{"formula": "Mg3Zn5S8", "sg": "P3m1", "xc": "PET-OMat-S (machine-learned potential)", "average κL at room temperature [W/m-K]": 12.27, "κL perpendicular to c at room temperature [W/m-K]": 14.24, "phonon thermal conductivity along the c-axis at room temperature [W/m-K]": 8.322, "average κL at room temperature (isotopically pure) [W/m-K]": 12.70}
{"formula": "wurtzite zinc oxide", "xc": "PBEsol", "average κL at room temperature [W/m-K]": 46.15, "κL perpendicular to c at room temperature [W/m-K]": 43.75, "phonon thermal conductivity along the c-axis at room temperature [W/m-K]": 50.96, "average κL at room temperature (isotopically pure) [W/m-K]": 51.16, "experiment": "thermal conductivity 54 W/(m K) (hexagonal, 300 K, mean over crystal axes), thermal conductivity 42 W/(m K) (in the basal plane, 295 K, time-domain thermoreflectance), thermal conductivity 54 W/(m K) (single crystal, along c, 300 K)"}
{"formula": "In4AlAs2Bi3", "sg": "Imm2", "xc": "r²SCAN", "remark": "doubtful; metallic, and in good metals electrons carry most of the heat; the lattice part leaves out scattering by electrons, so may be too high", "average κL at room temperature [W/m-K]": 3.220, "average κL at room temperature (isotopically pure) [W/m-K]": 3.222}
{"formula": "K2NiF4-type barium orthostannate", "case": "+1.5% uniaxial strain along [100]", "xc": "PET-MAD-S 1.6 (machine-learned potential)", "average κL at room temperature [W/m-K]": 5.760, "κL perpendicular to c at room temperature [W/m-K]": 6.284, "phonon thermal conductivity along the c-axis at room temperature [W/m-K]": 4.711, "average κL at room temperature (isotopically pure) [W/m-K]": 5.791}
{"formula": "chalcopyrite CuAlS2", "sg": "I-42d", "xc": "PET-OMat-S (machine-learned potential)", "average κL at room temperature [W/m-K]": 4.735, "κL perpendicular to c at room temperature [W/m-K]": 4.641, "phonon thermal conductivity along the c-axis at room temperature [W/m-K]": 4.924, "average κL at room temperature (isotopically pure) [W/m-K]": 4.751}
{"formula": "InGaAl2Sb4", "sg": "P-4m2", "xc": "r²SCAN", "average κL at room temperature [W/m-K]": 20.10, "κL perpendicular to c at room temperature [W/m-K]": 21.99, "phonon thermal conductivity along the c-axis at room temperature [W/m-K]": 16.34, "average κL at room temperature (isotopically pure) [W/m-K]": 20.34}
{"formula": "hexagonal lithium peroxide", "sg": "P63/mmc", "case": "-1.5% uniaxial strain along [11-20]", "xc": "PET-OMAD-S+D3(BJ) (machine-learned potential)", "average κL at room temperature [W/m-K]": 9.044, "κL perpendicular to c at room temperature [W/m-K]": 9.710, "phonon thermal conductivity along the c-axis at room temperature [W/m-K]": 7.713, "average κL at room temperature (isotopically pure) [W/m-K]": 9.151}
{"formula": "Al4AsSb3", "sg": "P3m1", "case": "+1.5% uniaxial strain along [0001]", "xc": "PET-OMat-S (machine-learned potential)", "average κL at room temperature [W/m-K]": 23.70, "κL perpendicular to c at room temperature [W/m-K]": 25.86, "phonon thermal conductivity along the c-axis at room temperature [W/m-K]": 19.38, "average κL at room temperature (isotopically pure) [W/m-K]": 24.11}
{"formula": "GaAl2N3", "sg": "I-4m2", "case": "+1.6% uniaxial strain along [100]", "xc": "PET-OMat-S (machine-learned potential)", "average κL at room temperature [W/m-K]": 103.8, "κL perpendicular to c at room temperature [W/m-K]": 121.7, "average κL at room temperature (isotopically pure) [W/m-K]": 108.3}
{"formula": "B1 barium telluride", "xc": "PET-OMAD-S+D3(BJ) (machine-learned potential)", "average κL at room temperature [W/m-K]": 9.007, "average κL at room temperature (isotopically pure) [W/m-K]": 9.191}
{"formula": "BaMgS2O8", "sg": "R-3", "xc": "r²SCAN", "remark": "doubtful: two programs disagree under PBEsol", "average κL at room temperature [W/m-K]": 2.696, "phonon thermal conductivity along the c-axis at room temperature [W/m-K]": 1.834, "average κL at room temperature (isotopically pure) [W/m-K]": 2.708}
{"formula": "β-tellurium trioxide", "case": "-1.5% uniaxial strain along [0001]", "xc": "PET-OMAD-S (machine-learned potential)", "average κL at room temperature [W/m-K]": 44.09, "κL perpendicular to c at room temperature [W/m-K]": 38.26, "phonon thermal conductivity along the c-axis at room temperature [W/m-K]": 55.73, "average κL at room temperature (isotopically pure) [W/m-K]": 45.84}
{"formula": "ordered In0.2Al0.8P", "sg": "R3m", "case": "+0.5% biaxial strain in the (0001) plane", "xc": "PET-OMAD-S (machine-learned potential)", "average κL at room temperature [W/m-K]": 29.92, "κL perpendicular to c at room temperature [W/m-K]": 38.38, "average κL at room temperature (isotopically pure) [W/m-K]": 29.96}
{"formula": "sphalerite (zinc sulfide)", "xc": "PET-MAD-S 1.6 (machine-learned potential)", "average κL at room temperature [W/m-K]": 45.92, "average κL at room temperature (isotopically pure) [W/m-K]": 52.87, "experiment": "thermal conductivity 0.26 W/(cm K) (zincblende, 300 K)"}
{"formula": "Ag2CdGeSe4", "sg": "I-4", "xc": "r²SCAN", "remark": "doubtful", "average κL at room temperature [W/m-K]": 0.548, "κL perpendicular to c at room temperature [W/m-K]": 0.553, "phonon thermal conductivity along the c-axis at room temperature [W/m-K]": 0.539, "average κL at room temperature (isotopically pure) [W/m-K]": 0.549}
{"formula": "CaO2 (calcium peroxide)", "sg": "Immm", "case": "-2.25% biaxial strain in the (100) plane", "xc": "PET-OMat-S (machine-learned potential)", "average κL at room temperature [W/m-K]": 13.80, "average κL at room temperature (isotopically pure) [W/m-K]": 13.95}
{"formula": "KNa2BN2", "sg": "I4/mmm", "xc": "r²SCAN", "average κL at room temperature [W/m-K]": 3.299, "κL perpendicular to c at room temperature [W/m-K]": 3.600, "phonon thermal conductivity along the c-axis at room temperature [W/m-K]": 2.695, "average κL at room temperature (isotopically pure) [W/m-K]": 3.302}
{"formula": "NaAlSiO4", "sg": "I-4", "xc": "r²SCAN", "average κL at room temperature [W/m-K]": 6.315, "κL perpendicular to c at room temperature [W/m-K]": 6.819, "phonon thermal conductivity along the c-axis at room temperature [W/m-K]": 5.305, "average κL at room temperature (isotopically pure) [W/m-K]": 6.319, "experiment": "NaAlSiO4 (nepheline, P63): thermal conductivity 1.75 W/(m K) (295 K), thermal conductivity 1.73 W/(m K) (295 K)"}
{"formula": "RbNaMg2Sb2", "sg": "P4mm", "xc": "r²SCAN", "average κL at room temperature [W/m-K]": 1.512, "κL perpendicular to c at room temperature [W/m-K]": 2.055, "phonon thermal conductivity along the c-axis at room temperature [W/m-K]": 0.427, "average κL at room temperature (isotopically pure) [W/m-K]": 1.534}
{"formula": "CsCd4As3", "sg": "P4/mmm", "xc": "PET-OMAD-S (machine-learned potential)", "average κL at room temperature [W/m-K]": 0.653, "κL perpendicular to c at room temperature [W/m-K]": 0.827, "phonon thermal conductivity along the c-axis at room temperature [W/m-K]": 0.305, "average κL at room temperature (isotopically pure) [W/m-K]": 0.654}
{"formula": "boron subarsenide (B6As)", "xc": "r²SCAN", "average κL at room temperature [W/m-K]": 138.3, "κL perpendicular to c at room temperature [W/m-K]": 147.3, "phonon thermal conductivity along the c-axis at room temperature [W/m-K]": 120.4, "average κL at room temperature (isotopically pure) [W/m-K]": 149.3, "experiment": "thermal conductivity 1.2 W/(cm K), or 120 W/(m K) (rhombohedral), thermal conductivity 1.2 W/(cm K) (single crystal, 298 K)"}
{"formula": "ordered Mg0.4Zn0.6O", "sg": "I-4m2", "case": "at 6 GPa", "xc": "PET-OMAD-S+D3(BJ) (machine-learned potential)", "average κL at room temperature [W/m-K]": 21.78, "κL perpendicular to c at room temperature [W/m-K]": 26.36, "average κL at room temperature (isotopically pure) [W/m-K]": 23.13}
{"formula": "zinc blende magnesium selenide", "xc": "r²SCAN", "average κL at room temperature [W/m-K]": 27.68, "average κL at room temperature (isotopically pure) [W/m-K]": 30.72}
{"formula": "KLi6AsO6", "sg": "R-3m", "xc": "r²SCAN", "average κL at room temperature [W/m-K]": 10.73, "κL perpendicular to c at room temperature [W/m-K]": 10.97, "phonon thermal conductivity along the c-axis at room temperature [W/m-K]": 10.26, "average κL at room temperature (isotopically pure) [W/m-K]": 10.91}
{"formula": "rhombohedral aluminum carbide", "xc": "PET-OMAD-S (machine-learned potential)", "average κL at room temperature [W/m-K]": 21.31, "κL perpendicular to c at room temperature [W/m-K]": 22.26, "phonon thermal conductivity along the c-axis at room temperature [W/m-K]": 19.42, "average κL at room temperature (isotopically pure) [W/m-K]": 21.36}
{"formula": "Mg2ZnO3", "sg": "P-6m2", "case": "-1% biaxial strain in the (0001) plane", "xc": "r²SCAN", "average κL at room temperature [W/m-K]": 24.54, "κL perpendicular to c at room temperature [W/m-K]": 22.38, "phonon thermal conductivity along the c-axis at room temperature [W/m-K]": 28.85, "average κL at room temperature (isotopically pure) [W/m-K]": 25.52}
{"formula": "c-boron nitride", "xc": "PET-OMat-S (machine-learned potential)", "average κL at room temperature [W/m-K]": 709.7, "average κL at room temperature (isotopically pure) [W/m-K]": 1459, "experiment": "thermal conductivity 6 W/(cm K) (cubic, 300 K)"}
{"formula": "GaAlAsSb", "sg": "Pmm2", "xc": "PET-OMAD-S (machine-learned potential)", "average κL at room temperature [W/m-K]": 29.96, "average κL at room temperature (isotopically pure) [W/m-K]": 30.38}
{"formula": "Ta2O5 (tantalum pentoxide)", "sg": "Pmmn", "case": "+2% uniaxial strain along [001]", "xc": "PET-MAD-S 1.6 (machine-learned potential)", "average κL at room temperature [W/m-K]": 10.15, "average κL at room temperature (isotopically pure) [W/m-K]": 10.16, "experiment": "Ta2O5 (phase not stated): thermal conductivity 0.12 W/(m K) (cross-plane, 0.5-2.0 um sputtered film on silicon)"}
{"formula": "zircon-type hafnium silicate", "xc": "PET-MAD-S 1.6 (machine-learned potential)", "average κL at room temperature [W/m-K]": 21.00, "κL perpendicular to c at room temperature [W/m-K]": 18.99, "phonon thermal conductivity along the c-axis at room temperature [W/m-K]": 25.02, "average κL at room temperature (isotopically pure) [W/m-K]": 21.17, "experiment": "thermal conductivity 11 W/(m K) (polycrystal, 295 K)"}
{"formula": "Sr2CN2F2", "sg": "P-3m1", "xc": "r²SCAN", "remark": "doubtful: two programs disagree under PBEsol", "average κL at room temperature [W/m-K]": 5.604, "phonon thermal conductivity along the c-axis at room temperature [W/m-K]": 3.703, "average κL at room temperature (isotopically pure) [W/m-K]": 5.615}
{"formula": "B3 beryllium sulfide", "xc": "PET-OMat-S (machine-learned potential)", "average κL at room temperature [W/m-K]": 163.8, "average κL at room temperature (isotopically pure) [W/m-K]": 176.6}